{"compound": "HfZn", "space_group": "P4/nmm", "method": "SevenNet-l3i5 (machine-learned potential)", "remark": "doubtful: it relaxed to a cell whose proportions differ from the given one's by over 8%", "shear modulus (Hill average) [GPa]": 26.51, "Young's modulus (Hill average) [GPa]": 73.29, "elastic constant C11 [GPa]": 129.1, "elastic constant C12 [GPa]": 87.89, "elastic constant C13 [GPa]": 98.20, "elastic constant C33 [GPa]": 108.9}
{"compound": "Ta5WCr4", "space_group": "P4/mmm", "method": "MACE-MPA-0 (machine-learned potential)", "shear modulus (Hill average) [GPa]": 93.37, "Young's modulus (Hill average) [GPa]": 249.8, "elastic constant C11 [GPa]": 452.6, "elastic constant C12 [GPa]": 155.1, "elastic constant C13 [GPa]": 159.2, "elastic constant C33 [GPa]": 454.4}
{"compound": "CaLaAuSSe₂", "space_group": "Cmcm, No. 63", "method": "DFT (r2SCAN)", "shear modulus (Hill average) [GPa]": 18.69, "Young's modulus (Hill average) [GPa]": 50.21, "Poisson's ratio (Hill average)": 0.344, "longitudinal speed of sound in a polycrystal [km/s]": 3.535, "transverse speed of sound in a polycrystal [km/s]": 1.726}
{"compound": "CH₄N₂Se", "space_group": "P4/nmm, No. 129", "method": "DFT-LDA", "remark": "doubtful: it relaxed to a cell whose proportions differ from the given one's by over 8%", "shear modulus (Hill average) [GPa]": 11.51, "Young's modulus (Hill average) [GPa]": 30.45, "elastic constant C11 [GPa]": 38.63, "elastic constant C12 [GPa]": 15.84, "elastic constant C13 [GPa]": 26.05}
{"compound": "LiTaTe2", "space_group": "P63/mmc", "method": "PET-MAD-S 1.6 (machine-learned potential)", "shear modulus (Hill average) [GPa]": 35.18, "Young's modulus (Hill average) [GPa]": 86.35, "elastic constant C11 [GPa]": 116.9, "elastic constant C12 [GPa]": 34.36, "elastic constant C13 [GPa]": 28.59, "elastic constant C33 [GPa]": 72.11}
{"compound": "CsRbZnFeH₆", "space_group": "P3m1, No. 156", "method": "PET-OMat-S (machine-learned potential)", "shear modulus (Hill average) [GPa]": 14.60, "Young's modulus (Hill average) [GPa]": 36.64, "elastic constant C11 [GPa]": 43.75, "elastic constant C12 [GPa]": 16.10, "elastic constant C13 [GPa]": -4.80, "elastic constant C33 [GPa]": 139.4}
{"compound": "Mg2AgAlTe4", "space_group": "I-42m", "method": "MACE-MPA-0 (machine-learned potential)", "shear modulus (Hill average) [GPa]": 12.51, "Young's modulus (Hill average) [GPa]": 33.73, "elastic constant C11 [GPa]": 47.04, "elastic constant C12 [GPa]": 29.86, "elastic constant C13 [GPa]": 32.91, "elastic constant C33 [GPa]": 47.03}
{"compound": "InCuFe₂S₄", "space_group": "I4̄2m, No. 121", "method": "MACE-MPA-0 (machine-learned potential)", "shear modulus (Hill average) [GPa]": 19.58, "Young's modulus (Hill average) [GPa]": 52.68, "Poisson's ratio (Hill average)": 0.345, "longitudinal speed of sound in a polycrystal [km/s]": 4.394, "transverse speed of sound in a polycrystal [km/s]": 2.136, "elastic Debye temperature [K]": 262.2}
{"compound": "CdAuSb", "space_group": "P63mc", "method": "MACE-MPA-0 (machine-learned potential)", "shear modulus (Hill average) [GPa]": 9.52, "Young's modulus (Hill average) [GPa]": 27.07, "elastic constant C11 [GPa]": 73.95, "elastic constant C12 [GPa]": 63.89, "elastic constant C13 [GPa]": 45.24, "elastic constant C33 [GPa]": 69.37}
{"compound": "In₂PbMgCl₆", "space_group": "R3̄, No. 148", "method": "MACE-MPA-0 (machine-learned potential)", "shear modulus (Hill average) [GPa]": 7.72, "Young's modulus (Hill average) [GPa]": 20.74, "elastic constant C11 [GPa]": 33.54, "elastic constant C12 [GPa]": 20.41, "elastic constant C13 [GPa]": 16.00, "elastic constant C33 [GPa]": 28.55}
{"compound": "NiAl", "space_group": "P2₁3, No. 198", "method": "PET-OMAD-S (machine-learned potential)", "shear modulus (Hill average) [GPa]": 78.56, "Young's modulus (Hill average) [GPa]": 201.3, "elastic constant C11 [GPa]": 279.8, "elastic constant C12 [GPa]": 90.29, "elastic constant C44 [GPa]": 69.31, "Poisson's ratio (Hill average)": 0.281, "measured": "NiAl (B2, Pm-3m): shear modulus = 71.5 GPa (298 K); NiAl (Pm-3m): Young's modulus = 195 GPa (single crystal, scanning acoustic microscopy and depth-sensing indentation), Poisson's ratio = 0.318 (ultrasonic pulse-echo)"}
{"compound": "cubic perovskite RbMnCl₃", "method": "DFT (r2SCAN)", "shear modulus (Hill average) [GPa]": 19.62, "Young's modulus (Hill average) [GPa]": 49.82, "largest spin moment on one atom [μB]": 4.468, "Poisson's ratio (Hill average)": 0.270, "longitudinal speed of sound in a polycrystal [km/s]": 4.394, "transverse speed of sound in a polycrystal [km/s]": 2.468, "measured": "RbMnCl3 (phase not stated): ordered moment = 4.2 μB (for Mn, 4.2 K, from (102) magnetic line, neutron diffraction)"}
{"compound": "BaPdPt₂O₆", "space_group": "Cmmm, No. 65", "system": "at the lattice parameters of SrPdPt₂O₆", "method": "MACE-MPA-0 (machine-learned potential)", "shear modulus (Hill average) [GPa]": 44.90, "Young's modulus (Hill average) [GPa]": 124.6, "Poisson's ratio (Hill average)": 0.388, "longitudinal speed of sound in a polycrystal [km/s]": 5.073, "transverse speed of sound in a polycrystal [km/s]": 2.170, "elastic Debye temperature [K]": 312.9}
{"compound": "TaCo₂Al₅", "space_group": "I4/mmm, No. 139", "system": "at 6 GPa", "method": "EAM (force field)", "remark": "doubtful: it relaxed to a cell whose proportions differ from the given one's by over 8%", "shear modulus (Hill average) [GPa]": 38.94, "Young's modulus (Hill average) [GPa]": 107.5, "elastic constant C11 [GPa]": 175.0, "elastic constant C12 [GPa]": 143.9, "elastic constant C13 [GPa]": 137.0, "elastic constant C33 [GPa]": 164.9}
{"compound": "BaMgZn2", "space_group": "R3m", "method": "PET-OMat-S (machine-learned potential)", "shear modulus (Hill average) [GPa]": 12.33, "Young's modulus (Hill average) [GPa]": 31.80, "elastic constant C11 [GPa]": 60.42, "elastic constant C12 [GPa]": 15.22, "elastic constant C13 [GPa]": 12.55, "elastic constant C33 [GPa]": 34.28}
{"compound": "ordered NaGaGe₀.₅Sn₀.₅", "space_group": "P6̄m2, No. 187", "method": "SevenNet-l3i5 (machine-learned potential)", "shear modulus (Hill average) [GPa]": 10.17, "Young's modulus (Hill average) [GPa]": 27.72, "elastic constant C11 [GPa]": 55.42, "elastic constant C12 [GPa]": 41.23, "elastic constant C13 [GPa]": 22.33, "elastic constant C33 [GPa]": 37.79}